First-principles data

K3 O1 S2 (P3, No. 143), -0.8% biaxial strain parallel to (0001) by DFT-PBE → effective mass of electrons 0.49 m0
Al6 As1 P5 (P3m1, No. 156), +2% (0001) biaxial strain, out-of-plane dimension fixed by DFT-PBEsol → static εr 11.0
hcp Cu (P63/mmc, No. 194), +1.2% biaxial strain parallel to (11-20) by DFT-PBEsol → strain perpendicular to the (11-20) plane -1.062 %
Pt1 S1 Se1, 2D sheet by DFT-PBEsol → ionization potential 5.87 eV
Ca2 La1 Na1 O12 Ti4 (P-42m, No. 111) by SevenNet-0 (machine-learned potential) → atomic volume 11.7 Å³ per atom
Ca1 Cl4 Mg1, 2D sheet by DFT-PBEsol → EA 2.66 eV
KRbInCuCl6 (F-43m) by PET-OMat-S (machine-learned potential) → atomic volume 26.5 Å³ per atom
Ge1 Hf2 O8 Zr1 (R3m, No. 160) by DFT (r2SCAN) → calculated density 8.628 g/cm3, mean nearest-neighbour (NN) spacing 2.110 angstrom, unit-cell parameter a 3.557 angstrom, cell length c 34.18 angstrom, mean distance between the germanium site and the 8 closest atoms 2.089 angstrom
delafossite AgTaN2 by DFT (r2SCAN) → effective mass of electrons 0.37 m0
Ge3 Si1 Sn1 (R3m, No. 160) by DFT (LDA) → enthalpy of formation 0.06 eV per atom
Hg3 S5 Se1 Zn3 (P3m1, No. 156) by WC → atomic volume 23.3 Å³ per atom
α-NiS, +3.6% biaxial strain parallel to (0001) by AM05 → atomic volume 13.2 Å³ per atom; vs experiment: unstrained NiS (P63/mmc): volume = 13.71 Å³/atom (300 K, diffraction)
tetragonal HfO2, P = 4 GPa by DFT (r2SCAN) → atomic volume 10.9 Å³ per atom; vs experiment: HfO2 (P21/c) at ambient pressure: volume = 11.53 Å³/atom (diffraction)
C1 Ge1 O1 Sr1 (R3m, No. 160) by DFT-PBE → atomic volume 19.4 Å³ per atom
Al1 Ir2 W1 (Fm-3m, No. 225) by DFT-PBEsol → atomic volume 14.7 Å³ per atom
Ga4 S2 Se1 Te1 (P3m1, No. 156), -1.2% biaxial strain parallel to (0001) by PBE+D3(BJ) → lowest ω_opt(Γ) (< 0 if imaginary) 22.18 cm-1